Computed values

At the r2SCAN level, triclinic Na4Al3Si3O12(O2) (P1) (remark: the magnetic order is undecided) shows a largest site-resolved magnetic moment of 0.36 Bohr magnetons and a magnetisation μ0M of 0.04 T. At the r2SCAN+U level, tetragonal KSrTiOsO6 (P4mm) shows a calculated Eg of 0.69 eV. At the r2SCAN level, triclinic TlIrF8 (P-1) shows a crystallographic density Dx of 6.25 g/cm^3, an energy above the lowest-energy combination of other phases of 45 meV/atom and a cohesion energy of 3.37 eV atom⁻¹. According to r2SCAN+rVV10, rhombohedral AgI3 (R-3m) has a formation enthalpy of -0.10 eV atom⁻¹. According to r2SCAN, cubic Cs3CeF6 (Fm-3m) has a calculated smallest direct band-gap energy Eg,dir of 0.96 eV. According to r2SCAN+rVV10, K4Li6Cd2S7 (I-4m2) has a calculated smallest direct band-gap energy Eg,dir of 2.44 eV. At the r2SCAN level, tetragonal Mg3Co4Ge4 (I4/mmm) shows a crystallographic density Dx of 6.04 g/cm^3, a cohesion energy of 3.75 eV atom⁻¹ and a DOS at the Fermi level of 0.346 per eV per atom. According to PBE, orthorhombic K2AuP (Cmcm) has a calculated Eg of 0.92 eV. According to r2SCAN, RhAgCd2H2 (P4/mmm) has a bulk elastic modulus of 109 GPa. At the r2SCAN+rVV10 level, tetragonal KNbCl6 (potassium hexachloroniobate(V)) (P-4n2) shows an atomic volume of 28.6 Å^3/atom. At the r2SCAN+rVV10 level, trigonal Li2GeC3Br4 (P3m1) shows a crystallographic density Dx of 3.39 g/cm^3, an energy above the lowest-energy combination of other phases of 48 meV/atom, a cohesion energy of 4.45 eV atom⁻¹ and a DOS at the Fermi level of 0.01 per eV per atom. According to r2SCAN, hexagonal SrAuSb (P63/mmc) has an atomic volume of 28.3 Å^3/atom. Experiment gives it a volume of 27.40 Å³/atom (diffraction). At the r2SCAN level, tetragonal ZrNb4Be2Si (I4/mcm) shows a crystallographic density Dx of 6.74 g/cm^3, an energy above the lowest-energy combination of other phases of 113 meV/atom, a cohesion energy of 5.74 eV atom⁻¹ and a DOS at the Fermi level of 0.97 per eV per atom. At the PBEsol+DMFT at 600 K level, orthorhombic Mn3(BO3)2 (manganese orthoborate) (Pnnm) (double counting: following, kelvin: 600) shows a minimum of the magnetic-ion character at the VBM and at the CBM (DMFT, 0 if gapless or if the gap is set by a wide band) of 0.0 %. At the PBE level, cubic BaPdGe (P213) shows a formation enthalpy of -0.76 eV atom⁻¹. At the r2SCAN level, monoclinic La2NiSnO6 (P21/c) shows an atomic volume of 12.9 Å^3/atom. According to r2SCAN, monoclinic K2AgCuF6 (C2/m) has a formation enthalpy of -2.24 eV atom⁻¹. According to r2SCAN, tetragonal CeOs4B4 (P42/nmc) has a formation enthalpy of -0.35 eV atom⁻¹. At the r2SCAN level, CaMnPb (P-62m) shows a largest site-resolved magnetic moment of 4.38 Bohr magnetons, a magnetisation μ0M of 0.00 T, a magnitude of the spin polarisation of the Fermi-level density of states of 0.0 % and an energy by which FM order is favored over the best competing order of -95 meV per magnetic atom. According to r2SCAN, orthorhombic Ni2SnSeS3 (Amm2) has a calculated smallest direct band-gap energy Eg,dir of 1.20 eV. According to r2SCAN+U, LiCrTcO4 (Pc) has a net magnetic moment μ of 0.00 μ_B/atom. According to HSE06, CsCaAs (P4/nmm) has a calculated Eg of 2.19 eV. According to r2SCAN, tetragonal Sr2MnVO6 (I4/mmm) has a largest site-resolved magnetic moment of 3.17 Bohr magnetons and a magnetisation μ0M of 0.40 T. At the r2SCAN+U level, monoclinic Ca2La2Ni2O7 (C2/m) shows a net magnetic moment μ of 0.00 μ_B/atom.